{"compound": "La", "space_group": "I4/mmm", "system": "substitutional Y, 1 in every 36 substituted", "method": "DFT-PBEsol", "density of states within about 0.4 eV of the Fermi energy [states/eV per atom]": 1.613}
{"compound": "Mg3SSe2", "space_group": "P-3m1", "method": "DFT (r2SCAN)", "formation enthalpy [eV per atom]": -1.52}
{"compound": "(11-20)-oriented Sc2CuGeN4 surface", "space_group": "P-6m2", "system": "slab thickness = 8.5 Å", "method": "vdW-DF", "density of states within about 0.2 eV of the Fermi energy [states/eV per atom]": 0.125}
{"compound": "Y2ZnS4 thiospinel", "system": "neutral antisite Y on the Zn sublattice, 28-atom cell, chemical potentials of the pure elements", "method": "DFT-PBEsol", "formation enthalpy [eV]": -2.45}
{"compound": "CoPt", "space_group": "P2/m", "observed": "CoPt (P4/mmm): formation enthalpy -25 kJ/mol (thermochemical compilation)", "method": "DFT-PBEsol", "formation enthalpy [eV per atom]": -0.04}
{"compound": "galena (PbS)", "system": "(001) surface, slab thickness = 9.0 Å", "method": "DFT-PBEsol", "surface energy [J m-2]": 0.32}
{"compound": "BiAs", "space_group": "R3m", "system": "neutral antisite Bi on the As sublattice, cell size N_atoms = 32", "method": "DFT-PBEsol", "calculated gap between the highest occupied and lowest unoccupied levels [eV]": 0.000}
{"compound": "Na3PS4", "system": "(001) film, about 14 Å thick (on the ordered crystal's own axes), with Te for the outermost S", "method": "DFT-PBEsol", "calculated minimum direct band gap [eV]": 1.651}
{"compound": "In5As2Sb3", "space_group": "R3m", "system": "(11-20) surface, 6.7 Å film", "observed": "bulk InAs0.4Sb0.6 (alloy, F-43m): optical gap 0.1 eV (298 K, approximate composition of gap minimum; may be raised by Moss-Burstein shift, optical absorption)", "method": "hybrid DFT (HSE06)", "calculated electronic band gap [eV]": 0.86}
{"compound": "ordered Mg0.25Zn0.75O", "space_group": "Pm", "system": "neutral antisite Zn on the Mg sublattice, 32-atom cell, chemical potentials of the pure elements", "method": "DFT-PBE", "remark": "doubtful: it includes the strain energy of another functional's geometry", "formation enthalpy [eV]": 2.15}
{"compound": "Cu2Ag2SO", "space_group": "Cmm2", "method": "DFT-PBE", "average bond length from Cu to its 2 closest atoms [Å]": 1.980}
{"compound": "WMo", "space_group": "Cmmm", "system": "(010) surface, 8.9 Å film", "method": "DFT-PBEsol", "avg. NN distance r_NN [Å]": 2.660, "slab thickness between the outermost nuclei [Å]": 6.542, "shortest interatomic contact [Å]": 2.652}
{"compound": "Ba2Pd7Hg3O14", "space_group": "C2/m", "system": "neutral O vacancy (site 5 of 5), 26-atom cell, from the pure elements", "method": "MACE-MPA-0 (machine-learned potential)", "formation enthalpy [eV]": 1.81}
{"compound": "corundum-type In2S3", "observed": "In2S3 (β, I41/amd): band gap 2.0 eV", "method": "HSE06@PBE", "calculated electronic band gap [eV]": 1.13}
{"compound": "(100)-oriented Ag2S surface", "space_group": "Cmcm", "system": "slab thickness = 7.0 Å", "method": "DFT (r2SCAN)", "IP [eV]": 5.09}
{"compound": "Y2CaSe4", "space_group": "Fd-3m", "method": "HSE06@PBE", "calculated electronic band gap [eV]": 3.17}
{"compound": "NiAl5", "space_group": "P2/m", "system": "neutral antisite Ni on the Al sublattice (next to 8 Al and 4 Ni), 36-atom cell, Al-rich growth conditions", "method": "PET-OMat-S (machine-learned potential)", "formation enthalpy [eV]": -0.22}
{"compound": "GaAl5N6", "space_group": "Cm", "system": "substitutional C impurity at the N site (site 2 of 6), 1 in every 18 substituted", "method": "r2SCAN+D3(BJ)-ATM", "remark": "doubtful: it includes the strain energy of another functional's geometry", "ΔE_sub [eV]": 4.78}
{"compound": "(001)-oriented ordered Al0.5Ga0.5P surface", "space_group": "Pmmn", "system": "slab thickness = 7.2 Å", "method": "DFT (LDA)", "E_vac − E_F [eV]": 5.30}
{"compound": "RhF3", "space_group": "R-3c", "system": "neutral missing F atom, 32-atom cell, Rh-rich growth conditions", "method": "DFT-PBEsol", "formation enthalpy [eV]": 1.97}
{"compound": "YSc6AlN8", "space_group": "C2/m", "system": "neutral N vacancy (next to 5 Sc and 1 Y), 32-atom cell, from the pure elements", "method": "DFT-PBEsol", "remark": "doubtful: it includes the strain energy of another functional's geometry", "formation enthalpy [eV]": 3.58}
{"compound": "LaCo3NiZn", "space_group": "P-6m2", "method": "DFT-PBEsol", "spin polarization P close to the Fermi level [%]": -57.85, "maximum spin magnetic moment on a single atom [μ_B]": 1.326, "E_mix (ref. LaNi4Zn and LaCo4Zn, both P-6m2) [meV atom⁻¹]": 16.58}
{"compound": "CaSi", "system": "thin (001)-oriented layer, around 8 angstroms thick, outermost calcium swapped out for barium", "method": "DFT-PBE", "E_vac − E_F [eV]": 2.12}
{"compound": "PdAsP", "space_group": "Cc", "method": "DFT-PBEsol", "volume per atom [Å3/atom]": 18.0}
{"compound": "YAlO3", "space_group": "R-3c", "system": "substitutional N impurity at the O site, 8.33% N-doped", "method": "DFT (r2SCAN)", "total magnetic moment per cell [μ_B]": 0.998}
{"compound": "(001)-oriented InCl surface", "space_group": "Cmcm", "system": "slab thickness = 6.7 Å", "method": "PET-MAD-S 1.6 (machine-learned potential)", "surface energy [J m-2]": 0.19}
{"compound": "HfO2", "system": "thin (001)-oriented layer, with a thickness of about 10 Å", "method": "DFT-PBEsol", "length of lattice vector a [Å]": 5.156, "lattice parameter b [Å]": 5.271, "avg. NN distance r_NN [Å]": 2.026, "distance between the outermost atomic planes [Å]": 9.227}
{"compound": "ordered MoS1.5Te0.25Se0.25", "system": "ultrathin sheet", "method": "HSE06@PBE", "calculated electronic band gap [eV]": 2.08}
{"compound": "AuAg", "space_group": "R-3m", "system": "(10-10) surface, 4.2 Å film", "method": "DFT-PBE", "avg. NN distance r_NN [Å]": 2.837, "slab thickness between the outermost nuclei [Å]": 2.521, "shortest interatomic contact [Å]": 2.828}
{"compound": "(11-20)-oriented Ga3P2As surface", "space_group": "P3m1", "system": "slab thickness = 5.8 Å", "method": "HSE06@PBE", "electron affinity [eV]": 4.73}
{"compound": "Sb2Te3", "space_group": "Pnma", "observed": "Sb2Te3 (R-3m): volume 31.97 Å³/atom (302 K, diffraction)", "method": "PET-OMat-S+D3(BJ) (machine-learned potential)", "volume per atom [Å3/atom]": 31.8}
{"compound": "(100)-oriented TiTaGe2Si2 surface", "space_group": "C2", "system": "slab thickness = 4.3 Å", "method": "DFT-PBEsol", "E_vac − E_F [eV]": 4.41}